According to PBE+U, Zn₆Eu₃Ge₂ [Im3̄m] has a volume of 21.4 Å³/atom.
According to revPBE, SnPbSTe [R3m] has a volume of 31.4 Å³/atom.
At the PET-MAD-S 1.6 (machine-learned potential) level, WP2 [C2/m] (+3% uniaxial strain along [010]) shows a volume of 15.0 Å³/atom. In the lab, unstrained WP2 (C2/m) shows a volume of 14.60 Å³/atom (diffraction).
According to SevenNet-l3i5 (machine-learned potential), SnMg₂SiN₄ [C2] has a volume of 12.5 Å³/atom.
According to GGA-PBEsol, SnSi₃CGe₃ [Pmm2] (under biaxial strain of -3.6% in the (001) plane) has a volume of 18.3 Å³/atom.
At the vdW-DF2 level, Sn₂TiSe₆ [R3̄] shows a volume of 28.6 Å³/atom.
At the PET-OMat-S (machine-learned potential) level, AgNaO [I4/mmm] shows a volume of 17.8 Å³/atom. As measured, AgNaO (I4/mmm) has a volume of 17.43 Å³/atom (diffraction).
At the PET-MAD-S 1.6+D3(BJ) (machine-learned potential) level, NbKS₃ [R3m] (uniaxial strain ∥ [0001]: -1.5%) shows a volume of 23.1 Å³/atom.
At the SevenNet-0 (machine-learned potential) level, Mn₃LiKO₆ [C2] (at 12 GPa) shows a volume of 11.0 Å³/atom.
At the MACE-MPA-0 (machine-learned potential) level, CrHfN [Cmmm] shows a volume of 12.3 Å³/atom.
At the LDA level, Zn₃GeO₄ [R3m] shows a volume of 11.9 Å³/atom.
According to rev-vdW-DF2, Cd₂Sn₂SeTe₃ [Pmm2] (uniaxial strain ∥ [001]: -2.4%) has a volume of 28.6 Å³/atom.
At the PET-OMAD-S (machine-learned potential) level, SnCuBaO₄ [I4mm] (at 8 GPa) shows a volume of 12.7 Å³/atom.
At the LDA level, WSnS₄ [P2/m] shows a volume of 19.5 Å³/atom.
According to GGA-PBE, CrDy₃Mg₂S₈ [R3̄m] has a volume of 23.4 Å³/atom.
According to GGA-PBEsol, Ga₃InB₂As₆ [P3m1] has a volume of 20.4 Å³/atom.
According to GGA-PBEsol, SrBaOSe [P4/mmm] (at 4 GPa) has a volume of 24.9 Å³/atom.
According to MACE-MPA-0 (machine-learned potential), Na2CO3 [C2/m] (+1.2% biaxial strain in the (100) plane) has a volume of 12.4 Å³/atom. In the lab, unstrained Na2CO3 (C2/m) shows a volume of 11.52 Å³/atom (diffraction).
According to r²SCAN, Ga₃AlSc₂N₆ [P2/m] has a volume of 10.0 Å³/atom.
According to GFN1-xTB (tight binding), 3R-MoSSe [R3m] (remark: doubtful: it relaxed to a cell whose proportions differ from the given one's by over 8%) has a volume of 18.6 Å³/atom.
According to GGA-PBEsol, Ga₆SbBi₅ [Cm] (uniaxial strain ∥ [010]: -3%) has a volume of 30.7 Å³/atom.
According to LDA, Zr₂Pb₂N₃F₃ [Pmmm] (at 5 GPa) has a volume of 13.9 Å³/atom.
At the GGA-PBE level, V₂Hf₂Si₃Ge [Pm] (under biaxial strain of +1.6% in the (001) plane) shows a volume of 16.0 Å³/atom.
At the GGA-PBE level, CdMg₂PI₂Cl [P4/mmm] (uniaxial strain ∥ [001]: +1%) shows a volume of 27.1 Å³/atom.